DFT results

formula; symmetry; system; theory; remark; result; experiment
monoclinic Al2GaIn3P6; Cm; neutral antisite P on the Al sublattice (P_Al) (site 2 of 2), 36-atom host supercell; N12-SX; -; "calculated maximum gap around the Fermi energy 0.805 eV; calculated E_gap (HOMO-LUMO) 0.731 eV"; -
Ga2Al5PAs6; Cm; neutral P-on-Ga antisite (next to 3 As and 1 P), 28-atom cell; r2SCANh; -; "calculated maximum gap around the Fermi energy 0.594 eV; calculated E_gap (HOMO-LUMO) 0.504 eV"; -
trigonal SnHf2S2Se4; P3m1; substitutional P impurity at the Se site (P_Se) (site 2 of 4), 1 out of 16; HSE06+D3(BJ); -; "calculated maximum gap around the Fermi energy 0.809 eV; calculated E_gap (HOMO-LUMO) 0.000 eV"; -
orthorhombic Zn5Cd3Se8; Pmm2; neutral Zn vacancy (V_Zn) (site 1 of 5), 32-atom host supercell; SG4; -; "calculated maximum gap around the Fermi energy 0.747 eV; calculated E_gap (HOMO-LUMO) 0.000 eV"; -
Ga5P3As2; Cm; Se substituting for As (site 2 of 2), 1 in 6; r²SCAN; -; "calculated maximum gap around the Fermi energy 1.658 eV; calculated E_gap (HOMO-LUMO) 0.000 eV"; undoped GaAs0.4P0.6 (alloy, F-43m): band gap = 2.1 eV (300 K)
rhombohedral CsHSe; R3m; neutral H vacancy (V_H), 36-atom host supercell; RS-DDH; doubtful; calculated maximum gap around the Fermi energy 3.040 eV; -
monoclinic Mg12CSe11; Cc; middle pair; r2SCAN0; doubtful; calculated maximum gap around the Fermi energy 3.061 eV; -
monoclinic AlIn4PSb4; Cm; -; HSE06; -; "calculated maximum gap around the Fermi energy 0.625 eV; calculated E_gap (HOMO-LUMO) 0.625 eV"; -
cubic Mg3N2; -; -; HISS; -; "calculated maximum gap around the Fermi energy 3.670 eV; calculated E_gap (HOMO-LUMO) 3.670 eV"; band gap = 2.8 eV
kesterite ZnCu2GeS4; I-4; -; optB88-vdW; -; "calculated maximum gap around the Fermi energy 0.867 eV; calculated E_gap (HOMO-LUMO) 0.867 eV"; band gap = 2.25 eV (single crystal, spectroscopic ellipsometry at room temperature)
zinc blende InAs; -; -; HSE06; -; "calculated maximum gap around the Fermi energy 0.419 eV; calculated E_gap (HOMO-LUMO) 0.419 eV"; band gap = 0.35 eV (298 K)
Ruddlesden-Popper Ba2ZrO4; I4/mmm; -; TM; -; "calculated maximum gap around the Fermi energy 3.172 eV; calculated E_gap (HOMO-LUMO) 3.172 eV"; -
monoclinic SnRb2Sb2; C2/c; substitutional S impurity at the Sb site (S_Sb), 1 out of 12; r2SCANh; -; "calculated maximum gap around the Fermi energy 0.851 eV; calculated E_gap (HOMO-LUMO) 0.851 eV; total magnetic moment per cell 1 μ_B; largest local spin magnetic moment μ_spin 0.161 μ_B"; -
wurtz-stannite CdAg2GeS4; -; substitutional vanadium impurity at the Ag site, 1 out of 8; r²SCAN; -; "calculated maximum gap around the Fermi energy 0.421 eV; calculated E_gap (HOMO-LUMO) 0.000 eV"; undoped CdAg2GeS4 (Pna21): band gap = 2.32 eV (UV/vis/NIR diffuse reflectance)
AgMnInTe3; P1; -; DSH; -; "calculated maximum gap around the Fermi energy 1.382 eV; calculated E_gap (HOMO-LUMO) 1.382 eV; largest local spin magnetic moment μ_spin 4.718 μ_B"; -
triclinic Hg3BeS4; P1; substitutional Sb impurity at the Hg site (Sb_Hg) (site 3 of 3), 1 out of 12; rVV10; -; "calculated maximum gap around the Fermi energy 0.507 eV; calculated E_gap (HOMO-LUMO) 0.000 eV"; -
MgLa2MnO6; R-3; Cu substituting for Mg, 1 in 4; PBEsol; doubtful; "calculated maximum gap around the Fermi energy 0.787 eV; calculated E_gap (HOMO-LUMO) 0.000 eV"; -
rhombohedral Al4ZnMgO8; R3m; substitutional S impurity at the O site (S_O) (next to 2 Al, 1 Mg and 1 Zn), 1 out of 16; LDA; -; "calculated maximum gap around the Fermi energy 2.151 eV; calculated E_gap (HOMO-LUMO) 2.151 eV"; -
wurtzite-stannite ZnCu2SiSe4; -; substitutional Pb impurity at the Zn site (Pb_Zn), 1 out of 4; PBEsol; -; "calculated maximum gap around the Fermi energy 0.642 eV; calculated E_gap (HOMO-LUMO) 0.642 eV"; undoped ZnCu2SiSe4 (wurtz-stannite, Pmn21): band gap = 2.2 eV (300 K, indirect)
delafossite CuInO2; R-3m; Ir substituting for In, 1 in 7; GW (G₀W₀@r2SCAN); -; "calculated maximum gap around the Fermi energy 1.566 eV; calculated E_gap (HOMO-LUMO) 1.566 eV"; -
monoclinic Al7P5As2; Cm; -; HSE06; -; "calculated maximum gap around the Fermi energy 2.100 eV; calculated E_gap (HOMO-LUMO) 2.100 eV"; -
MgO; Fm-3m; Au substituting for Mg, 1 in 16; HSE06; doubtful; calculated maximum gap around the Fermi energy 2.167 eV; undoped MgO (Fm-3m): band gap = 7.6 eV
rhombohedral TaScMg2O6; R3; neutral O vacancy (V_O) (site 2 of 2), 40-atom host supercell; HSE06; -; "calculated maximum gap around the Fermi energy 3.539 eV; calculated E_gap (HOMO-LUMO) 2.295 eV"; -
monoclinic Cd6S2Se3Te; Cm; substitutional P impurity at the Se site (P_Se) (site 2 of 3), 1 out of 9; vdW-DF3-opt2; -; "calculated maximum gap around the Fermi energy 0.214 eV; calculated E_gap (HOMO-LUMO) 0.000 eV"; -
cubic Al4InCuO8; F-43m; neutral F in an interstitial position (F_i), 28-atom host supercell; SOGGA11-X; doubtful; "calculated maximum gap around the Fermi energy 4.158 eV; calculated E_gap (HOMO-LUMO) 4.158 eV"; -
orthorhombic Ga2Ca2O5; Ima2; substitutional Zr impurity at the Ga site (Zr_Ga) (4-fold site), 1 out of 8; r2SCAN+SOC; -; "calculated maximum gap around the Fermi energy 2.779 eV; calculated E_gap (HOMO-LUMO) 0.000 eV"; -
rhombohedral O₆ScY₃; R3̄; manganese on the yttrium site, 16.7% Mn doping; HSE06; -; "calculated maximum gap around the Fermi energy 3.263 eV; calculated E_gap (HOMO-LUMO) 3.263 eV; total magnetic moment per cell 4 μ_B; largest local spin magnetic moment μ_spin 3.528 μ_B"; -
tetragonal MnCuCs2Cl6; I4/mmm; -; LDA; -; "calculated maximum gap around the Fermi energy 0.852 eV; calculated E_gap (HOMO-LUMO) 0.000 eV"; -
orthorhombic Mg4STe3; Pmn2_1; substitutional Se impurity at the S site (Se_S), 1 out of 4; r2SCANh; -; "calculated maximum gap around the Fermi energy 3.557 eV; calculated E_gap (HOMO-LUMO) 3.557 eV"; -
orthorhombic RhCuSiS4; Imma; substitutional Ir impurity at the Rh site (Ir_Rh), 1 out of 4; r2SCAN0; -; "calculated maximum gap around the Fermi energy 2.645 eV; calculated E_gap (HOMO-LUMO) 2.645 eV"; -
triclinic GaIn5Sb6; P1; -; HSE06; -; "calculated maximum gap around the Fermi energy 0.325 eV; calculated E_gap (HOMO-LUMO) 0.325 eV"; -
monoclinic CrAgO3F; C2/m; substitutional P impurity at the O site (P_O) (1-fold site), 1 out of 12; HSE06+D3(BJ); doubtful; calculated maximum gap around the Fermi energy 1.358 eV; -